Computed values

Compound & Space group & Case & measured & Method & Remark & E$_{vac}$ − E$_F$ [eV] \\
\hline
tetragonal Pt$_2$Si (100) & - & 11.9-Å-thick slab & Pt2Si (I4/mmm): work function = 5.17 eV (photoemission in ultrahigh vacuum) & DFT-PBEsol & - & 5.27 \\
AlCu & - & film, in (110) orientation,, thickness ≈ 8 Å, In substituted for the outermost Al & - & DFT-PBE & - & 4.05 \\
NbIrSi & Pnma & (001) surface, 10.9 Å film & - & DFT-PBEsol & - & 4.37 \\
NiCu$_2$ (010) & Immm & 5.4-Å-thick slab & - & DFT-PBEsol & - & 4.74 \\
orthorhombic NiGe (010) & - & 3.5-Å-thick slab & - & DFT-PBEsol & - & 4.90 \\
Nb$_5$CN$_4$ (110) & I4/m & 19.7-Å-thick slab & - & DFT-PBEsol & - & 3.27 \\
In$_2$CO (11-20) & P3m1 & 5.5-Å-thick slab & - & PW91 & doubtful & 4.70 \\
Y$_2$BiO$_2$ (100) & I4/mmm & 9.7-Å-thick slab & - & rev-vdW-DF2 & - & 3.24 \\
α-ZrSi & Pnma & (001) surface, 7.9 Å film & - & DFT (r2SCAN) & - & 3.92 \\
Ag$_3$Cd (0001) & P6$_3$/mmc & 7.1-Å-thick slab & - & DFT-PBEsol & - & 4.50 \\
PdSe (11-20) & P6$_3$/mmc & 7.6-Å-thick slab & - & DFT (r2SCAN) & - & 5.20 \\
TiBrCl (100) & P4/nmm & 4.4-Å-thick slab & - & DFT (LDA) & - & 3.60 \\
ZrNiSi$_2$ (100) & Pmn2$_1$ & 5.8-Å-thick slab & - & DFT-PBEsol & - & 4.21 \\
orthorhombic CrAs (010) & - & 7.2-Å-thick slab & - & DFT (r2SCAN) & - & 5.04 \\
TaSiC$_2$ (11-20) & R3m & 9.6-Å-thick slab & - & DFT-PBE & - & 4.00 \\
Ni2GeSi & Pmn21 & (100) surface, 8.5 Å film & - & DFT-PBE & - & 4.65 \\
RuNi (10-10) & R-3m & 3.7-Å-thick slab & - & DFT (r2SCAN) & - & 4.71 \\
TiVSi4 & Amm2 & (010) surface, 3.5 Å film & - & DFT-PBE & - & 4.55 \\
HfWTe$_8$ (100) & P422 & 19.4-Å-thick slab & - & DFT-PBEsol & - & 4.86 \\
ZrTiTe4 & - & sheet & - & DFT (r2SCAN) & - & 4.97 \\
PtNi$_2$ (001) & Immm & 15.5-Å-thick slab & - & DFT-PBEsol & - & 4.67 \\
WGeSi (110) & I4mm & 11.5-Å-thick slab & - & DFT-PBEsol & - & 4.41 \\
AgCu$_2$Sn (010) & P2$_1$/m & 9.0-Å-thick slab & - & DFT-PBEsol & - & 4.58 \\
Pt3Hg & Pm-3m & (111) surface, 11.6 Å film & - & DFT (LDA) & - & 5.59 \\
NbVN$_2$ (11-20) & P3m1 & 9.2-Å-thick slab & - & WC & - & 3.67 \\
VCoSi & - & film, in (110) orientation,, roughly 12 angstroms thick, using the ordered phase's crystallographic axes & - & DFT (LDA) & - & 4.61 \\
B2 RuTi (110) & Pm-3m & 13.1-Å-thick slab & - & r²SCAN+rVV10 & - & 4.60 \\
TaOs$_2$Al (110) & Fm-3m & 8.7-Å-thick slab & - & DFT-PBEsol & - & 4.83 \\
Sc$_2$InN$_3$ (001) & Immm & 4.8-Å-thick slab & - & DFT-PBEsol & - & 3.71 \\
TaNbN$_2$ (100) & Imm2 & 5.8-Å-thick slab & - & DFT (LDA) & - & 4.44 \\
ZrSiC2 & P63mc & (11-20) surface, 4.9 Å film & - & DFT-PBE & - & 3.47 \\
CaSr$_3$ (111) & Pm-3m & 13.6-Å-thick slab & - & DFT-PBE & - & 2.65 \\